Q: What does r²SCAN give for LaAsAl2O6 in R32?
A: The electron band mass is 0.33 m0.

Q: What does GGA-PBE give for CuAgMg in Imma (remark: doubtful: the cell isn't fully relaxed)?
A: The density of states within about 0.2 eV of the Fermi energy is 0.391 states/eV per atom.

Task: estimate the LDA (VWN) result for ReWSe2Te2 in P-6m2.
Answer: density of states within about 0.2 eV of the Fermi energy 0.471 states/eV per atom and maximum atom-resolved spin moment 0.000 μ_B

Task: estimate the DFT-LDA result for Sn3SiSe8 in P-3m1 (-0.75% biaxial strain in the (0001) plane).
Answer: computed E_g (direct) 0.560 eV

Q: What does PBE+U give for Na3NiP2O8 in C2/c?
A: The formation enthalpy is -2.3 eV per atom.

Task: estimate the DFT-LDA result for Ir2RuSi6 in I4/mmm.
Answer: density of states within about 0.2 eV of the Fermi energy 0.437 states/eV per atom

Q: What does PBE+D3(BJ) give for WPCl in P-6m2?
A: The mean atomic volume is 17 Å³ per atom.

Task: estimate the HSE06@PBE result for α-lithium oxide (-0.8% (111) biaxial strain).
Answer: computed band gap 6.7 eV
As measured, unstrained Li2O (Fm-3m) has a band gap of 8.0 eV.

Task: estimate the GGA-PBEsol result for Ga2Y in P6/mmm.
Answer: single-crystal elastic constant C13 46.00 GPa, single-crystal elastic constant C44 62.96 GPa, T_m 1559 K, Poisson's ratio from the Hill-averaged bulk and shear moduli 0.208, polycrystalline longitudinal elastic wave velocity v_l 5.062 km/s and polycrystalline transverse sound velocity 3.072 km/s
In experiments on it, the melting point is 1623 K (congruent melting).

Q: What does GGA-PBEsol give for a 2D form of SnSb2Te4 (remark: without LO-TO splitting)?
A: The top zone-centre optical mode is 168 cm^-1.

Task: estimate the MACE-MPA-0 (machine-learned potential) result for Al2Ga2PAs3 in R3m.
Answer: mean atomic volume 23 Å³ per atom

Task: estimate the GGA-PBE result for eta-InCu2 in P6_3/mmc (pressure: 10 GPa).
Answer: computed band gap 0.0 eV

Q: What does GFN1-xTB (tight binding) give for NaAg4Br5 in C2/m?
A: The lowest ω_opt(Γ) (< 0 if imaginary) is 31.82 cm^-1.

Task: estimate the GGA-PBE result for V5BSi3 in P6_3/mcm.
Answer: magnetic moment per atom 0.0 μB per atom

Task: estimate the r²SCAN result for NiCo2Ru3 in P-3m1 (using the Fe3Co2Ni cell parameters).
Answer: density of states within about 0.2 eV of the Fermi energy 1.053 states/eV per atom, spin polarization P close to the Fermi level 5.60 % and maximum atom-resolved spin moment 1.633 μ_B

Task: estimate the rigid-ion Morse (force field) result for CoMgO2 in Ama2.
Answer: mean atomic volume 13 Å³ per atom